With PBE0@PBE, we obtain for cotunnite (PbCl2) in Pnma (+1.5% biaxial strain in the (010) plane) a calculated minimum direct band gap of 5.730 eV. In the lab, unstrained PbCl2 (orthorhombic, Pnma) shows a band gap of 4.86 eV (5 K, from n=1 and n=2 excitons, assumed hydrogenic, exciton series).
With HSE06@PBE, we obtain for Al2GaN3 in #6 a calculated minimum direct band gap of 4.317 eV. Experimentally, Al2GaN3 (alloy, P63mc) has a band gap of 4.87 eV (film, optical transmittance and reflectance).
Calculations on Sn2Ge3Si3 in #6 with HSE06 (remark: doubtful: the step to a band edge, which was taken from another method's bands, may not hold here) yield a calculated minimum direct band gap of 0.552 eV.
Calculations on 33R-carborundum ([1-100] axis strained by -3%, remaining dimensions unchanged) with LDA yield a calculated minimum direct band gap of 2.991 eV. Experiment gives unstrained SiC (3C, F-43m) a smallest direct gap of 6.0 eV (298 K).
With HSE06, we obtain for HgCs2Se in #225 (keeping the Cs2HgTe lattice) a calculated minimum direct band gap of 2.423 eV.
Calculations on Ge2Sc2Te5 in #8 with PBE yield a calculated minimum direct band gap of 1.086 eV.
Calculations on Al3PAs2 in #156 (under biaxial strain of -2.4% in the (0001) plane) with HSE06 yield a calculated minimum direct band gap of 3.174 eV.
With GW (G0W0@PBE), we obtain for TiAl2BaO6 in #123 a calculated minimum direct band gap of 1.768 eV.
Calculations on Mo2SSe2Te in #156 (under biaxial strain of +1% in the (0001) plane) with LDA (VWN) yield a calculated minimum direct band gap of 1.329 eV.
With rev-vdW-DF2, we obtain for AlB3N2P2 in #187 (remark: doubtful: the gap is so narrow that the bands may be crossed or inverted) a calculated minimum direct band gap of 0.056 eV.
Calculations on wurtzite BeO in P63mc with HSE06 yield a calculated minimum direct band gap of 9.347 eV. As measured, it has a band gap of 10.59 eV (ground-state structure, not zinc-blende; at Γ).
With PBE, we obtain for GaScN2 in #160 a calculated minimum direct band gap of 2.142 eV.
Calculations on SnGeO4 in Cmmm (+2.25% shear strain between [100] and [001]) with PBE (remark: doubtful: the result may owe much to the strain of another method's geometry) yield a calculated minimum direct band gap of 1.024 eV.
With r2SCAN+rVV10, we obtain for Sc2ZnGeO6 in #87 a calculated minimum direct band gap of 2.152 eV.
Calculations on AsSbSeTe2 in #160 with HSE06@PBE (remark: doubtful: the step to a band edge, which was taken from another method's bands, may not hold here) yield a calculated minimum direct band gap of 0.250 eV.
With PBE, we obtain for HfZrO4 in I-4m2 a calculated minimum direct band gap of 4.262 eV.